DFT results

Task: estimate the r²SCAN result for Ta4NiSi [P4/mcc].
Answer: volume per atom 15.8 Å^3/atom

Task: estimate the r2SCAN+rVV10 result for Ag2MgSnTe4 [I-42m].
Answer: volume per atom 33.1 Å^3/atom

Q: What does r2SCAN+rVV10 give for MgF2 [Fd-3m]?
A: The volume per atom is 26.4 Å^3/atom.
As measured, MgF2 (P42/mnm) has a volume of 10.87 Å³/atom (diffraction).

Task: estimate the HSE06 result for In4Ga2O9 [C2/m].
Answer: volume per atom 12.9 Å^3/atom

Q: What does r2SCAN+rVV10 give for CdAs2O6 [P-31m]?
A: The volume per atom is 11.0 Å^3/atom.
As measured, it has a volume of 10.91 Å³/atom (293 K, diffraction).

Task: estimate the r2SCAN+rVV10 result for TlSc13Te20 [C2/m].
Answer: volume per atom 31.4 Å^3/atom

Q: What does r2SCAN+U give for W2SiO6 [Pnma]?
A: The volume per atom is 11.7 Å^3/atom.

Task: estimate the r2SCAN+U result for GeMoO4 [P2_12_12].
Answer: volume per atom 10.3 Å^3/atom

Q: What does r²SCAN give for CaSn2P2 [R-3m]?
A: The volume per atom is 24.6 Å^3/atom.

Task: estimate the r²SCAN result for Li2MgZrO4 [I-4m2].
Answer: volume per atom 9.9 Å^3/atom

Task: estimate the r2SCAN+rVV10 result for In7BAs8S32 [P-4].
Answer: volume per atom 24.7 Å^3/atom

Q: What does r2SCANh give for Lu15UW7SbO48 [P1]?
A: The volume per atom is 12.1 Å^3/atom.

Task: estimate the PBEsol result for Si5O4N4 [Pmc2_1].
Answer: volume per atom 12.1 Å^3/atom

Task: estimate the r²SCAN result for K2Na2GaVN4 [P21/c].
Answer: volume per atom 15.4 Å^3/atom

Q: What does r²SCAN give for In2Ti4N3 [R-3m]?
A: The volume per atom is 13.2 Å^3/atom.

Q: What does r2SCAN+rVV10 give for Si3C2S2 [P-4m2]?
A: The volume per atom is 14.5 Å^3/atom.